DFT results

formula, space group, case, functional, remark, result, expt.
monoclinic NaOH, P2_1/m, "(010) slab, 5.1 Å slab", PBE+D3, -, ionization potential 4.01 eV, -
wurtzite CdS, P6_3mc, -, PBEsol, -, volume 24.6 Å³/atom, volume = 25.12 Å³/atom (diffraction)
orthorhombic Zn3Ag5, Amm2, -, PBEsol, -, volume 15.6 Å³/atom, -
cubic SrSi2, P4_132, "(001) slab, 8.1 Å slab", PBEsol, -, work function 3.65 eV, -
monoclinic Ni3In2Sb2, C2/m, "(001) slab, 5.1 Å slab", PBE, -, mean distance to the nearest neighbour 2.540 Å; distance between the film's outermost nuclei 3.022 Å; shortest distance between two atoms 2.439 Å, -
trigonal AlIn3Ga4O12, P-3m1, -, MACE-MPA-0 (machine-learned potential), -, shear modulus (Hill average) 67.72 GPa; Young's modulus (Hill average) 178.7 GPa; highest zone-centre vibration of the computed cell 630.1 cm⁻¹; Poisson's ratio (Hill average) 0.319; longitudinal speed of sound in a polycrystal 6.479 km/s; transverse speed of sound in a polycrystal 3.339 km/s, -
Si2CGe, Pm, "neutral Ge vacancy (site 2 of 2), 32-atom cell", PBE, -, density of states within about 0.4 eV of the Fermi level 0.194 states/eV per atom, -
ScNbInC, P63mc, "neutral Nb vacancy, 32-atom cell, from the pure elements", LDA, doubtful: it includes the strain energy of another functional's geometry, formation energy 5.20 eV, -
tetragonal Sb2OS2, P4/nmm, "2D sheet, 1-layer", PBE+D3(BJ), -, cleavage energy 0.65 J/m2, -
δ′-Ti2N, I41/amd, "(001) surface, 8.8 Å film", PBEsol, -, surface energy 2.14 J/m2, -
rhombohedral ScGaZnO4, R3m, "(11-20) slab, 6.5 Å slab", PBEsol, -, ionization potential 6.21 eV, -
cubic TaRu3, Pm-3m, "V_Ta^0 center, 32-atom simulation cell, Ta-rich chemical potentials", PBEsol, -, formation energy 4.79 eV, -